KIrS2 in R3m by r²SCAN → density ρ 6.062 g/cm3, avg. NN distance rNN 2.583 Å, lattice parameter a 3.698 Å, c-axis lattice parameter 20.50 Å, avg. NN distance at the K site (16 neighbors) 3.522 Å
Sn₂Be₂SSe₃ in P3m1 by r²SCAN → density ρ 4.325 g/cm3, avg. NN distance rNN 2.399 Å, lattice parameter a 3.723 Å, c-axis lattice parameter 16.77 Å, avg. NN distance at the Sn site (4 neighbors) 2.925 Å
RbPS₃ in Immm by HSE06 → density ρ 2.370 g/cm3, avg. NN distance rNN 2.324 Å, lattice parameter a 7.110 Å, unit-cell edge length b 8.904 Å, c-axis lattice parameter 9.411 Å, avg. NN distance at the Rb site (10 neighbors) 3.680 Å [observed: a = 6.953 Å (single crystal, 223 K, single-crystal X-ray diffraction, on the paper's own axes)]
AgSnGaF6 in P312 by r²SCAN → density ρ 5.014 g/cm3, avg. NN distance rNN 2.019 Å, lattice parameter a 5.696 Å, c-axis lattice parameter 4.836 Å, avg. NN distance at the Ag site (6 neighbors) 2.411 Å
ZrRu₄Ga₃ in P4/mmm by r²SCAN → density ρ 10.16 g/cm3, avg. NN distance rNN 2.628 Å, lattice parameter a 4.335 Å, c-axis lattice parameter 6.132 Å, avg. NN distance at the Ga site (8 neighbors) 2.638 Å
Cd3Hg3Se2S4 in Cm by r²SCAN → density ρ 6.316 g/cm3, avg. NN distance rNN 2.568 Å, lattice parameter a 15.62 Å, unit-cell edge length b 4.244 Å, c-axis lattice parameter 10.08 Å, β angle of the conventional unit cell 105.4 °
TiRu2PtAl2 in Cmmm by r²SCAN → density ρ 9.924 g/cm3, avg. NN distance rNN 2.592 Å, lattice parameter a 4.282 Å, unit-cell edge length b 12.52 Å, c-axis lattice parameter 3.116 Å, avg. NN distance at the Pt site (8 neighbors) 2.648 Å
Mg₂Si₂P₃Sb in C2 by r²SCAN → density ρ 2.903 g/cm3, avg. NN distance rNN 2.363 Å, lattice parameter a 11.93 Å, unit-cell edge length b 5.837 Å, c-axis lattice parameter 5.950 Å, β angle of the conventional unit cell 118.1 °
Th₄N₄Br₃Cl in I4mm by r²SCAN → density ρ 8.171 g/cm3, avg. NN distance rNN 2.668 Å, lattice parameter a 5.780 Å, c-axis lattice parameter 15.32 Å, average bond length from Cl to its 13 closest atoms 3.441 Å, average bond length from Br to its 13 closest atoms 3.477 Å
In₃GaSb₂ in P-3m1 by r²SCAN → density ρ 6.959 g/cm3, avg. NN distance rNN 3.117 Å, lattice parameter a 5.309 Å, c-axis lattice parameter 6.429 Å, average bond length from In to its 11 closest atoms 3.349 Å, average bond length from Ga to its 11 closest atoms 3.390 Å
Cd4SrO5 in I4/m by r²SCAN → density ρ 7.441 g/cm3, avg. NN distance rNN 2.296 Å, lattice parameter a 7.528 Å, c-axis lattice parameter 4.862 Å, avg. NN distance at the Cd site (6 neighbors) 2.381 Å
InC₃O₆H₃ in R3m by r²SCAN → density ρ 3.585 g/cm3, avg. NN distance rNN 1.257 Å, lattice parameter a 10.04 Å, c-axis lattice parameter 3.973 Å, avg. NN distance at the In site (9 neighbors) 2.398 Å
La₂AlGe in Amm2 by r²SCAN → density ρ 5.577 g/cm3, avg. NN distance rNN 2.930 Å, lattice parameter a 4.175 Å, unit-cell edge length b 4.630 Å, c-axis lattice parameter 11.63 Å, avg. NN distance at the Ge site (2 neighbors) 2.629 Å
Mg₃Y₂La in P4/mmm by PBEsol → density ρ 3.917 g/cm3, avg. NN distance rNN 3.273 Å, lattice parameter a 3.783 Å, c-axis lattice parameter 11.54 Å, avg. NN distance at the La site (8 neighbors) 3.384 Å
TiRh₂In in Fm-3m by r²SCAN → density ρ 9.858 g/cm3, avg. NN distance rNN 2.722 Å, lattice parameter a 6.285 Å, avg. NN distance at the Ti site (8 neighbors) 2.722 Å
strontium metavanadate in C2/m by PBEsol → density ρ 3.236 g/cm3, avg. NN distance rNN 1.793 Å, lattice parameter a 11.12 Å, unit-cell edge length b 3.682 Å, c-axis lattice parameter 7.296 Å, β angle of the conventional unit cell 101.1 °